Computed values

r²SCAN+D4 predicts that Yb2Ni12P7 (P-6) has a cell parameter a of 8.957 Å and a cell parameter along the c axis of 3.613 Å. When it is measured, a = 9.051, c = 3.658 Å (diffraction).

hybrid DFT (HSE06) gives β-LiGaO2 a computed direct band gap of 5.09 eV. In experiments on it, the band gap is 5.6 eV (orthorhombic).

vdW-DF3-opt2 gives spinel-type K2Zn(CN)4 a V/N of 21.9 A^3/atom. Experiment gives K2Zn(CN)4 (Fd-3m) a volume of 22.41 Å³/atom (diffraction).

BLYP predicts that LiZnPO4 (Cc) has a cell parameter a of 17.635 Å, a lattice parameter b of 9.955 Å, a cell parameter along the c axis of 17.511 Å and a β of 111.06 °.

r²SCAN+D4 gives La3Ni (Pnma) a cell parameter a of 7.035 Å, a lattice parameter b of 10.166 Å and a cell parameter along the c axis of 6.672 Å.

optB88-vdW predicts that K3B6O10Br (R3m) has a formation energy per atom of -2.55 eV/atom.

DFT (r2SCAN) gives bromellite (BeO) (r2SCAN+rVV10 optimized structure) (remark: of the electrons alone, at long wavelengths) a refractive index (RI) of 1.72 and a birefringence Δn of 0.0160. In the lab, it shows a refractive index of 1.719 (bromellite (wurtzite type), at 589 nm) and a size of the birefringence of 0.015 (bromellite, at 589 nm).

optB88-vdW predicts that LaSbS2Br2 (P21/c) has a formation energy per atom of -1.41 eV/atom.

r²SCANh gives Be3Mn4Si3O12S (P-43n) a G (polycrystalline average) of 47.9 GPa, a polycrystalline Young's modulus E of 127 GPa, an isotropic Poisson ratio ν of 0.330, a c11 of 176 GPa, a c12 of 99.7 GPa and a c13 of 99.7 GPa.

rev-vdW-DF2 gives tausonite (SrTiO3) a c33 of 337 GPa, a c44 of 115 GPa and a c66 of 115 GPa. In experiments on SrTiO3 (Pm-3m), the C44 is 120.8 GPa (cubic perovskite, single crystal, 295 K, resonant ultrasound spectroscopy).

PBE+U predicts that VMoO5 (P4/n) has a formation energy per atom of -2.19 eV/atom.

revPBE predicts that TbInO3 (P63cm) has a formation energy per atom of -2.40 eV/atom.